crystal & symmetry & system & theory & remark & result & experimental value \\
\hline
GeSiO4 & Cmmm & on the lattice of SnSiO4 & LDA+U & without LO-TO splitting & top zone-centre optical mode 728 1/cm & - \\
SnSiC2 & P3m1 & - & PET-OMat-S (machine-learned potential) & - & c44 101.3 GPa; Poisson's ratio from the Hill-averaged bulk and shear moduli 0.203; theoretical Vickers hardness (H_v, empirical model) 17.55 GPa; isotropic aggregate V_P 7.671 km s⁻¹; transverse elastic wave velocity in the polycrystal 4.684 km s⁻¹; Debye temperature Θ_D from the average sound velocity 648.5 K & - \\
C1b MnAuSb & - & - & DFT-PBE & not the ground state & N(E) within ~0.2 eV of E_F 0.477 states/eV per atom; average band velocity magnitude at E_F 4.462 10⁵ m/s; spin polarization around the Fermi energy -35.43 %; maximum site-projected spin moment 4.151 μB; directionally averaged bare plasma frequency 3.948 eV; ρ × λ (directional average) 19.54 10⁻¹⁶ Ω m² & ordered moment 4.2 μB (for Mn) \\
zinc-blende SnC & F-43m & - & RPBE & - & K_0 109 GPa & - \\